First-principles data

With r²SCANh, we obtain for Mg₃HgS₃Te (#25) a theoretical direct band gap of 1.821 eV.
Calculations on SnSi₇Ge₂ (#8) with PBEsol yield an atomic volume of 21.8 Å³/atom.
With AM05, we obtain for MgCdSSe (#156) a CBM effective mass of 0.17 m_e.
With HSE03, we obtain for NbVO5 (Ama2) a CBM effective mass of 0.79 m_e.
Calculations on Pt₂SSe (#115) with PET-OMAD-S (machine-learned potential) yield an atomic volume of 19.8 Å³/atom.
Calculations on Ti₃Pt₄ (#139) (at the lattice parameters of Ti₃Cu₄) with r²SCAN yield an average nearest-neighbor distance of 2.525 Å and an avg. 1NN shell distance (Pt site) of 2.737 Å.
Calculations on B2 YZn (external pressure of 2 GPa) with PBEsol yield a density of states N(E) averaged over approximately E_F ± 0.2 eV of 1.164 states/eV per atom, a mean Fermi velocity ⟨v_F⟩ of 2.800 10⁵ m/s, a polycrystalline shear modulus in the Voigt-Reuss-Hill approximation of 36.18 GPa, an E_Hill of 93.31 GPa, an elastic stiffness constant C11 of 103.1 GPa and an elastic stiffness constant C12 of 59.29 GPa. Measurements on YZn (Pm-3m) at ambient pressure find a C11 of 94 GPa and a C12 of 46.5 GPa (single crystal, single-crystal measurement).
With r²SCAN, we obtain for CdZn₈ (#139) a density of states N(E) averaged over approximately E_F ± 0.2 eV of 0.312 states/eV per atom.
With rVV10, we obtain for TiSnTaSe₆ (#156) an elastic stiffness constant C33 of 45.04 GPa, an elastic stiffness constant C44 of 10.43 GPa and a ν_VRH of 0.266.
Calculations on Ba₃SrTa₂O₉ (#164) with BEEF-vdW yield an E_form of -3.09 eV atom⁻¹.
With rVV10, we obtain for BaBi₂Te₄ (#166) a theoretical direct band gap of 0.429 eV.
Calculations on Nb₄W (#166) with PBEsol (remark: without LO-TO splitting) yield a highest Γ-point phonon frequency of 223 cm⁻¹.